Calculated properties

Formula & Symmetry & Case & Functional & Remark & Result & experiment \\
\hline
Hf2Al & P63/mmc, hexagonal & - & SevenNet-l3i5 (machine-learned potential) & without LO-TO splitting & highest zone-center phonon 283 cm-1 & - \\
Cu2Ga2S5 & P-3m1, trigonal & - & rVV10 & - & density of states within about 0.2 eV of the Fermi level 0.490 states/eV per atom; shear modulus (Hill average) 20.10 GPa; Young's modulus (Hill average) 53.06 GPa; elastic constant C11 105.9 GPa; elastic constant C12 46.67 GPa; elastic constant C13 21.92 GPa & - \\
SrCa2SnO & P4/mmm, tetragonal & - & MACE-MPA-0 (machine-learned potential) & without LO-TO splitting & highest zone-center phonon 281 cm-1 & - \\
Ag5In & P4/mmm, tetragonal & - & HSE06 hybrid DFT & - & formation energy 0.0 eV/atom & - \\
HfTiSi2C4 & P3m1, trigonal & - & HSE06 hybrid DFT & without LO-TO splitting & highest zone-center phonon 851 cm-1 & - \\
AgCd2InS4 & I-42m, tetragonal & (001)-plane biaxial strain: -3% & DFT (PBEsol) & doubtful & mean electronic relative permittivity 7.550; long-wavelength refractive index (mean over directions) 2.748 & - \\
Hf2N & I41/amd, tetragonal & fixed Ti2N cell & DFT (PBEsol) & - & density of states within about 0.2 eV of the Fermi level 0.397 states/eV per atom & - \\
CdPd5As & P4/mmm, tetragonal & - & DFT (PBEsol) & - & lowest optical phonon at the zone centre (negative if imaginary) 90.52 cm⁻¹ & - \\
YMoO3 & Pnma, orthorhombic & +2.4% axial strain along [001] at fixed cross-section & CHGNet 0.3.0 (machine-learned potential) & not the ground state & energy relative to the unstrained cell 3.458 meV/atom; uniaxial stress, positive in tension 3.491 GPa & - \\
LaOH & R-3m, rhombohedral & - & r2SCAN meta-GGA & - & density 5.487 g/cm³; mean distance to the nearest neighbour 2.458 Å; lattice constant a 4.040 Å; lattice constant c 20.03 Å; mean distance from the La site to its 8 nearest neighbours 2.491 Å & - \\
K2TlVSe4 & I-42m, tetragonal & - & r²SCAN+D3(BJ) & - & calculated band gap 1.5 eV & - \\
antiperovskite Y3SnC & - & - & HISS & - & calculated band gap 0.0 eV & - \\
Y2CuAgSn & Amm2, orthorhombic & at 4 gigapascals & r2SCAN meta-GGA & - & longest distance from Ag to its first shell of neighbours 2.998 Å; change in volume -4.754 % & - \\
TiIrAl & P-62m, hexagonal & - & r2SCAN meta-GGA & - & density of states within about 0.2 eV of the Fermi level 0.252 states/eV per atom & - \\
RhCu2Al3 & P4/mmm & - & DFT-LDA & - & volume 13 Å³/atom & - \\
AlPSiS & P3m1, trigonal & - & GAM & - & electron effective mass 0.57 m_e & - \\
GeSi3 & R3m, rhombohedral & - & WC & - & calculated smallest direct gap 1.061 eV & - \\
CaMg2Sb2 & P-3m1 & +1% uniaxial strain along [11-20] & DFT (PBEsol) & - & calculated smallest direct gap 1.289 eV & - \\
FeGa3 & P42/mnm, tetragonal & - & DFT (PBEsol) & without LO-TO splitting & highest zone-center phonon 346 cm-1 & highest zone-centre phonon = 331.8 cm⁻¹ (tetragonal, single crystal, 100 K, polarised micro-Raman) \\
Sr2ZnAl6 & C2/m, monoclinic & fixed Ca2ZnAl6 cell & optPBE-vdW & - & density of states within about 0.2 eV of the Fermi level 0.361 states/eV per atom & - \\
delafossite PdCoO2 & - & - & HSE06 hybrid DFT & - & lowest optical phonon at the zone centre (negative if imaginary) 172.0 cm⁻¹ & - \\
BeZn4STe4 & I-4 & - & MACE-MPA-0 (machine-learned potential) & - & formation energy -0.5 eV/atom & - \\
V5Si & Cmmm, orthorhombic & - & PET-MAD-S 1.6 (machine-learned potential) & - & lowest optical phonon at the zone centre (negative if imaginary) 158.1 cm⁻¹ & - \\
Ag2Al2SeS3 & C2, monoclinic & - & DFT (PBEsol) & - & electron effective mass 0.19 m_e & - \\